First-principles data

1. γ-CuCl, (110) facet, 9.4-Å-thick slab: DFT (PBE) (remark: doubtful: it includes the strain energy of another functional's geometry) surface energy -0.03 J/m2
2. tetragonal CsErSe4 in P4/nbm, (100) facet, 6.1-Å-thick slab: DFT (PBEsol) (remark: not the ground state) surface energy 0.43 J/m2
3. trigonal MnCoSeTe in P3m1, (11-20) facet, 8.0-Å-thick slab: DFT-LDA (remark: doubtful: it includes the strain energy of another functional's geometry) surface energy 0.79 J/m2
4. Se2SiO6 in P21/c, (010) surface, 6.5 Å film: DFT-LDA mean distance to the nearest neighbour 1.753 Å, distance between the film's outermost nuclei 4.565 Å, shortest distance between two atoms 1.693 Å
5. trigonal In3PSb2 in P3m1, cadmium at the indium position (next to 1 P and 3 Sb), 1 out of 12: PBE+D3(BJ) substitution energy 0.43 eV
6. Sn2S3Se in Pmc21, sheet, 2 layers: r²SCAN+rVV10 (remark: doubtful) ionization energy 6.44 eV
7. YScN2 in P4/mmm, (110) surface, 9.5 Å film: PET-OMat-S (machine-learned potential) surface energy 0.92 J/m2
8. monoclinic In2Ga2AlP5 in Cm, neutral copper interstitial, 30 atoms/cell: DFT (PBEsol) largest shift of a host atom 0.061 Å
9. TaNbCN in Pmm2, (100) surface, 7.8 Å film: r2SCAN meta-GGA work function 3.73 eV
10. GeSi9 in I-4, B substituting for Si (site 1 of 3), 1 in 27: PET-OMat-S (machine-learned potential) substitution energy 0.43 eV
11. monoclinic GaScO3 in C2/m, (001) facet, 11.7-Å-thick slab: DFT-LDA ionization energy 6.95 eV
12. monoclinic Mg2ZnO3 in C2/m, (001) facet, 17.0-Å-thick slab: PET-OMAD-S (machine-learned potential) surface energy 1.40 J/m2
13. trigonal Ga2PAs in P3m1, (11-20) facet, 7.8-Å-thick slab: revPBE theoretical smallest direct gap 1.917 eV; vs lab value: GaP0.5As0.5 (alloy, F-43m): smallest direct gap 2.04 eV (polycrystal, 1e+17 carriers per cm³, 300 K, electroreflectance)
14. HfZr3Si4S4 in I4mm: PET-OMat-S+D3(BJ) (machine-learned potential) shear modulus (Hill average) 102.2 GPa, Young's modulus (Hill average) 243.9 GPa, highest zone-centre vibration of the computed cell 400.9 cm⁻¹, energy of mixing from ZrSiS and HfSiS in the P4/nmm structure 0.400 meV/atom, Poisson's ratio (Hill average) 0.193, longitudinal speed of sound in a polycrystal 6.791 km/s
15. trigonal W4S5Te3 in P3m1, niobium at the tungsten position (site 4 of 4), 1 out of 12: DFT (PBE) theoretical gap between filled and empty levels 0.000 eV
16. monoclinic Mg2Zn3CdO6 in Cm: DFT (PBEsol) density 5.006 g/cm³, mean distance to the nearest neighbour 1.987 Å, lattice constant a 12.05 Å, lattice constant b 3.302 Å, lattice constant c 7.809 Å, β of the conventional cell 104.6 °
17. tetragonal InGaAl2Sb4 in I-42m: DFT (PBE) bulk modulus 46 GPa
18. monoclinic ZnCdBi4O12 in Pm: MACE-MPA-0+D3(BJ) (machine-learned potential) shear modulus (Hill average) 39.03 GPa, Young's modulus (Hill average) 102.1 GPa, highest zone-centre vibration of the computed cell 662.4 cm⁻¹, energy of mixing from ZnBi2O6 and CdBi2O6 in the Pmn21 structure 4.425 meV/atom, Poisson's ratio (Hill average) 0.308, longitudinal speed of sound in a polycrystal 4.227 km/s
19. trigonal MoSeTe in P-3m1, atomically thin sheet, number of layers: 3: LDA (VWN) theoretical band gap 0.50 eV
20. rhombohedral KO3Br in R3m, (11-20) facet, 5.9-Å-thick slab: HSEsol electron affinity 1.71 eV
21. trigonal MgZnO2 in P3m1: DFT-LDA theoretical widest gap near the Fermi level 1.657 eV, theoretical gap between filled and empty levels 1.657 eV; vs lab value: Mg0.5Zn0.5O (alloy): band gap 4.5 eV (film)
22. LaYB4C4 in P4/m: DFT (PBEsol) longitudinal speed of sound in a polycrystal 8.279 km/s, transverse speed of sound in a polycrystal 4.956 km/s, elastic Debye temperature 741.2 K
23. rhombohedral ReRu in R-3m, (10-10) facet, 4.7-Å-thick slab: DFT (PBEsol) work function 4.87 eV
24. monoclinic Si3GeO8 in C2: DFT (PBE) volume 15.3 Å³/atom
25. orthorhombic Ga4PAs3 in Pmm2: r2SCAN meta-GGA theoretical widest gap near the Fermi level 1.349 eV, theoretical gap between filled and empty levels 1.349 eV; vs lab value: Ga4PAs3 (alloy, F-43m): band gap 1.72 eV (film, photoluminescence)
26. HfZrS4 in C2/m, sheet, 2 layers: PBE+D3(BJ) ionization energy 6.34 eV
27. rhombohedral Ti2Pt2GeSi in R3m, neutral missing platinum atom (next to 3 Ge, 1 Si and 4 Ti), 24-atom supercell, referenced to the pure elements: rev-vdW-DF2 (remark: doubtful: it includes the strain energy of another functional's geometry) formation energy 2.77 eV
28. CuPt-type InGaP2, (11-20) facet, 10.0-Å-thick slab: DFT-LDA ionization energy 5.43 eV
29. tetragonal Cu2GeSe4 in I-42m: DFT (PBEsol) formation energy -0.15 eV/atom
30. monoclinic HfZrO4 in P21/m, (010) facet, 7.1-Å-thick slab: r2SCAN meta-GGA (remark: doubtful: it includes the strain energy of another functional's geometry) surface energy 1.25 J/m2
31. TaWGeSi3 in Amm2: DFT (PBE) density of states within about 0.4 eV of the Fermi level 0.263 states/eV per atom
32. orthorhombic Fe3CoPdNi in Amm2, (010) facet, 3.6-Å-thick slab: r2SCAN meta-GGA net magnetic moment 2.05 μB/atom